First-principles data

PBEsol run on CaMg₂Sb₂ (space group P3̄m1), under biaxial strain of +1% in the (0001) plane, other dimensions fixed finished: average nearest-neighbour interatomic distance = 2.942 Å, smallest first-neighbour distance of magnesium = 2.865 Å, distance from magnesium to the furthest atom in its first coordination sphere = 2.917 Å
PW91 run on HfZr₂CN₂ (space group P3̄m1) finished: E_f = -1.56 eV atom⁻¹
PBE run on CdSnF6 (space group R-3) finished: V/N = 16.9 A^3/atom [experiment: volume 15.06 Å³/atom (diffraction)]
PBEsol run on rock-salt SnTe (space group Fm-3m) finished: arithmetic mean of the Voigt and Reuss shear moduli = 31.34 GPa, aggregate Young's modulus Y (VRH) = 77.32 GPa, elastic tensor component C11 = 139.9 GPa, elastic tensor component C12 = 2.63 GPa, elastic tensor component C44 = 17.39 GPa, ν_H = 0.234 [experiment: shear modulus 20.8 GPa (isotropic average of measured elastic constants), Young's modulus 51.2 GPa (ultrasonic pulse echo), C11 112.5 GPa (298 K), C12 2.1 GPa (298 K), C44 11.72 GPa (298 K), Poisson's ratio 0.3 (ultrasonic pulse echo)]
PBEsol run on gamma-TiCu (space group P4/nmm) finished: unit-cell parameter a = 3.078 Å, lattice constant c = 5.835 Å, mass per unit volume = 6.694 g/cm³, average nearest-neighbour interatomic distance = 2.565 Å [experiment: a = 3.108 Å (B11); TiCu (amorphous): density 6.25 g/cm³]
PBEsol run on rock-salt zinc monoxide (space group Fm3̄m) finished: longitudinal sound velocity v_l (polycrystalline) = 6.365 km/s, transverse sound velocity v_t of the polycrystalline aggregate = 3.168 km/s, Debye temperature (elastic) = 495.2 K [experiment: ZnO (P63mc): longitudinal speed of sound 6.4 km/s (300 K); ZnO (wurtzite, P63mc): transverse speed of sound 2945 m/s, Debye temperature 416 K (calorimetric, low-temperature limit)]
PBEsol run on ordered Mg₀.₅Zn₀.₅Se (space group R3̄m), uniaxial strain ∥ [0001]: -3.6% finished: arithmetic mean of the Voigt and Reuss shear moduli = 34.52 GPa, aggregate Young's modulus Y (VRH) = 90.37 GPa, elastic tensor component C11 = 124.2 GPa, elastic tensor component C12 = 58.15 GPa, elastic tensor component C13 = 52.16 GPa
PET-OMAD-S (machine-learned potential) run on rock-salt scandium monoantimonide finished: bulk modulus = 68 GPa [experiment: bulk modulus 58 GPa (powder, synchrotron X-ray diffraction under pressure)]